Calculations on triclinic Hg7InS6Cl5 (P-1) with MS2 yield a cell parameter a of 7.491 Å, a b-axis length of 10.677 Å, a unit-cell parameter c of 13.840 Å, an angle between the b and c axes of 109.44 °, a β angle of 105.81 ° and a γ of 92.79 °.
Calculations on cubic calcium fluoride (Fm-3m) with revPBE+D3 yield a cell parameter a of 5.505 Å. Experimentally, it has a = 5.462 Å (fluorite).
With rVV10, we obtain for ThOTe (P4/nmm) a cell parameter a of 4.173 Å and a unit-cell parameter c of 7.803 Å. Measurements on it find a = 4.128, c = 7.558 Å (diffraction).
With PBE+D3, we obtain for cubic cesium silver bismuth bromide (Fm-3m) a cell parameter a of 11.305 Å. As measured, it has a = 11.271 Å (double perovskite).